First-principles data

Within r²SCAN, KSr4P2I3 (Immm) is found to have a bulk modulus of 25 GPa.
Within band alignment in G0W0 (on r2SCAN's bands), the (0001) surface of Sc2Si9C9O4 (P3m1) is found to have an ionisation energy by G0W0 of 7.29 eV and an electron affinity by G0W0 at the most stable face of 5.30 eV.
Ni2RhP2 (Cmcm, no. 63) was studied in r²SCAN, where its volume equals 13 Å³/atom.
Within r2SCAN+U, a La16CuNi7O32(-111) slab (P-1, no. 2) (on: anion) is found to have an adsorption energy of H on an anion of -1.35 eV.
Within r²SCAN, CsPr3Ru4Ir4Sn2Si6 (P-4m2) is found to have a mean surface energy of the equilibrium shape of 0.68 J/m², a share of the equilibrium shape on its main form of face of 72 %, a flatness of the equilibrium shape of 5.25, an elongation of the equilibrium shape of 1, a sphericity of the equilibrium shape of 0.61 and a formation energy of a 5 nm particle of -0.645 eV per atom.
Cu2HgGeSeS3 (Cm, no. 8) was studied in r²SCAN, where its energy of the cheapest swap of two unlike atoms equals 0.31 eV.
Within r2SCAN+rVV10, LaCuTeS (P2_1/c, no. 14) is found to have a formation energy of -1.5 eV/atom.
a LiCuO2(010) slab (Pmmn, no. 59) was studied in r2SCAN+U+rVV10, where its surface energy equals 0.3 J/m2.
Within HSE, NaBe6Br13 (R-3, no. 148) is found to have a calculated band gap of 4.3 eV.
Within HSE, NaCaSbO4 (Pnma, no. 62) is found to have a calculated least direct gap of 4.05 eV and a calculated band gap with spin-orbit coupling of 4.05 eV.
Within r2SCAN+U, double perovskite Ba2NiMoO6 is found to have a volume of 13 Å³/atom. Measurements on it find a volume of 13.03 Å³/atom (diffraction).
Na14Tl (P4_2/mnm, no. 136) was studied in r²SCAN (remark: the magnetic order is undecided), where its largest atomic moment equals 0.07 μB, its magnetisation equals 0.00 T and its size of the spin polarisation at Fermi level equals 2 %.
Within r²SCAN, ZrCo3 (Cmcm, no. 63) is found to have a formation energy of -0.1 eV/atom.
MgZn5O6 (C2) was studied in HSE, where its energy above competing phases equals 26 meV/atom.
Within r²SCAN, MgCrN2 (R-3m) is found to have a largest atomic moment of 1.89 μB, a magnetisation of 0.63 T and a lead of parallel spins over the best other order of 10 meV per magnetic atom.
Within GGA-PBEsol, Na2Nb2As2O (I4/mmm, no. 139) is found to have a formation energy of -0.9 eV/atom.